Simulation summary

crystal, symmetry, system, functional, remark, result, lab value
WTa, No. 65, -, DFT (r2SCAN), -, computed band gap 0.00 eV, -
AlScN2, No. 31, -, PET-OMAD-S (machine-learned potential), -, formation energy -1.54 eV/atom, -
SiSSe, No. 24, -, DFT-PBEsol, -, shear modulus (Hill average) 17.32 GPa; Young's modulus (Hill average) 42.09 GPa; Poisson's ratio (Hill average) 0.215; longitudinal speed of sound in a polycrystal 3.825 km/s; transverse speed of sound in a polycrystal 2.304 km/s, -
K2S2O5, No. 11, "(001) biaxial strain, ε = -0.75%", PET-MAD-S 1.6+D3(BJ) (machine-learned potential), -, volume 16.8 Å³/atom, unstrained K2S2O5 (P21/m): volume = 17.50 Å³/atom (diffraction)
Sc2Te, No. 186, -, MACE-MPA-0 (machine-learned potential), -, bulk modulus 45 GPa, -
Sc2TiGaO, P4/mmm, -, hybrid DFT (HSE06), -, computed band gap 0.00 eV, -
Zn3CdS3Se, No. 160, -, DFT-PBEsol, -, bulk modulus 70 GPa, -
RhPt, Pm-3m, -, rVV10, -, formation energy 0.19 eV/atom, -
CrGeS2, No. 166, -, MACE-MPA-0 (machine-learned potential), not the ground state, formation energy -0.34 eV/atom, -
Zr2CN, No. 51, -, rMS-RPBEl, -, density of states within about 0.2 eV of the Fermi level 0.380 states/eV per atom, -
AlIn4N2As3, No. 160, -, PET-OMAD-S (machine-learned potential), -, formation energy 0.06 eV/atom, -
AlNiAgTi, No. 216, -, MACE-MPA-0 (machine-learned potential), -, shear modulus (Hill average) 24.68 GPa; Young's modulus (Hill average) 69.78 GPa; elastic constant C11 139.4 GPa; elastic constant C12 132.5 GPa; elastic constant C44 66.68 GPa; Poisson's ratio (Hill average) 0.414, -
Sc2NS, No. 194, -, PET-OMat-S (machine-learned potential), -, volume 14.5 Å³/atom, -
VZnCaO4, No. 74, -, SOGGA, -, formation energy -2.20 eV/atom, -
Sc3IrGa5, P-62m, -, DFT (r2SCAN), -, volume 17.4 Å³/atom, -
Cs3At2IBr3Cl3, Cm, -, AM05, doubtful: it includes the strain energy of another functional's geometry, formation energy -1.13 eV/atom, -
Al3In2As4Sb, No. 160, -, SevenNet-l3i5 (machine-learned potential), -, formation energy -0.30 eV/atom, -
PtHfS2Se2, No. 164, -, HSE06+D3(BJ), -, formation energy -1.16 eV/atom, -
GeSc2Te4, No. 166, "+1.5% equibiaxial strain in (0001), other strain components zero", r2SCAN+rVV10, without LO-TO splitting, highest zone-center phonon 241 cm-1, -
Ga5N4Sb, No. 119, -, DFT (r2SCAN), -, formation energy -0.33 eV/atom, -
zinc(II) selenide, -, 1 GPa, DFT-PBEsol, without LO-TO splitting, highest zone-center phonon 214 cm-1, "ZnSe (zinc blende, F-43m) at ambient pressure: highest zone-centre phonon = 205 cm⁻¹ (powder, 300 K, Raman scattering)"
AcSeBr, P4/nmm, -, r2SCAN+D3(BJ), -, mean electronic relative permittivity 4.717; long-wavelength refractive index (mean over directions) 2.172; birefringence (extraordinary less ordinary index) -0.123, -
BiScS3, No. 161, "ε_[1-100] = -0.8%, uniaxial", DFT (r2SCAN), -, lowest optical phonon at the zone centre (negative if imaginary) 50.80 cm⁻¹, -
BaMgN12, F222, -, r2SCAN-L, -, electron effective mass 0.84 m_e, -
pyrochlore Lu2V2O7, Fd-3m, at 3 GPa, hybrid DFT (HSE06), -, volume 10.9 Å³/atom, -
Ga5In3As8, No. 160, -, DFT (r2SCAN), -, formation energy -0.40 eV/atom, -
Zn2HgCdS4, No. 160, -, DFT-PBEsol, -, hole mass (harmonic mean over directions) 0.291 m_e; shear modulus (Hill average) 22.65 GPa; Young's modulus (Hill average) 61.09 GPa; elastic constant C11 98.83 GPa; elastic constant C12 48.57 GPa, -
In5AlP4As2, P3m1, -, DFT-PBEsol, -, computed band gap 0.27 eV, -
Ga5P3As2, No. 8, -, DFT (LDA), -, electron effective mass 0.07 m_e, -
K2Li2SeTe, P4mm, -1.2% uniaxial strain along [110], DFT (LDA), -, volume 24.8 Å³/atom, -
GaIn3SbAs3, No. 160, -, DFT-PBEsol, without LO-TO splitting, highest zone-center phonon 245 cm-1, -
CuPt, No. 221, -, DFT-PBEsol, without LO-TO splitting, highest zone-center phonon 220 cm-1, -